* anatase TiO2 (space group #141): r2SCAN calculated direct band gap 2.87 eV; vs measured: smallest direct gap 3.5 eV (anatase)
* Tl3FeI2F4 (space group P4/mmm): HSE06 calculated direct band gap 1.63 eV
* monoclinic LiAlSeS (space group #9): HSE06 calculated direct band gap 4.19 eV, calculated density 2.80 g/cc, energy relative to the most stable decomposition products 6 meV per atom
* SrGaGeH (space group P3m1): HSE06 calculated direct band gap 1.23 eV, calculated density 4.98 g/cc, energy relative to the most stable decomposition products -53 meV per atom
* orthorhombic Ba2BeP2 (space group #72): HSE06 calculated direct band gap 1.17 eV
* trigonal AgBe3AlS5 (space group #157): HSE06 calculated direct band gap 3.36 eV
* B1 KCl: HSE06 calculated direct band gap 6.41 eV, calculated density 1.94 g/cc; vs measured: band gap 8.69 eV (ambient conditions), density 1.99 g/cm³ (sylvite, specific gravity)
* BaUO4 (space group R-3m): HSE06 calculated direct band gap 3.71 eV
* monoclinic CsRb2LuF6 (space group #14): r2SCAN calculated direct band gap 6.01 eV
* TaO2F (space group P-4m2): HSE06 calculated direct band gap 4.84 eV, calculated density 6.51 g/cc; vs measured: TaO2F (perovskite-type with empty A site, Pm-3m): band gap 4.1 eV (powder, diffuse reflectance)
* monoclinic BiInS2Cl2 (space group #11): HSE06 calculated direct band gap 2.82 eV
* tetragonal LaSbO2Se (space group #107): HSE06 calculated direct band gap 2.16 eV
* tetragonal CeTiO4 (space group #125): HSE06 calculated direct band gap 3.16 eV
* monoclinic Hg3Ta2O2F8 (space group #12): HSE06 calculated direct band gap 3.15 eV
* monoclinic Sr2HgWO6 (space group #12): HSE06 calculated direct band gap 3.40 eV
* monoclinic Rb2Te9 (space group #5): HSE06 calculated direct band gap 1.07 eV, calculated band gap with SOC 0.64 eV
* tetragonal Cu3TaPdTe4 (space group #111): HSE06 calculated direct band gap 1.53 eV
* LiSr2CuH6 (space group Fm-3m): HSE06 calculated direct band gap 1.56 eV
* half-Heusler LiZnN: HSE06 calculated direct band gap 1.90 eV; vs measured: band gap 1.98 eV (photoacoustic spectroscopy)
* Rb2ScGaF6 (space group Fm-3m): HSE06 calculated direct band gap 5.39 eV
* Rb2PbCl6 (space group Fm-3m): HSE06 calculated direct band gap 2.29 eV
* GaAl2N3 (space group P3m1): HSE06 calculated direct band gap 4.13 eV; vs measured: GaAl2N3 (alloy, P63mc): band gap 4.87 eV (film, optical transmittance and reflectance)
* trigonal LiCu5Br6 (space group #156): HSE06 calculated direct band gap 2.72 eV
* orthorhombic KBO2 (space group #62): HSE06 calculated direct band gap 6.00 eV
* orthorhombic CsBeCl3 (space group #38): HSE06 calculated direct band gap 6.56 eV
* Ba2Mn2SbPF2 (space group P4mm): HSE06 calculated direct band gap 1.32 eV
* orthorhombic GeCl2 (space group #60): HSE06 calculated direct band gap 3.54 eV
* tetragonal CaPbPoTe (space group #123): HSE06 calculated direct band gap 0.97 eV
* trigonal Tl2PbS2 (space group #164): HSE06 calculated direct band gap 0.80 eV
* cubic Li4ICl3 (space group #221): HSE06 calculated direct band gap 6.58 eV, calculated band gap with SOC 6.33 eV
* orthorhombic NaAgI2 (space group #31): HSE06 calculated direct band gap 3.29 eV
* orthorhombic RbMgPO4 (space group #33): HSE06 calculated direct band gap 6.42 eV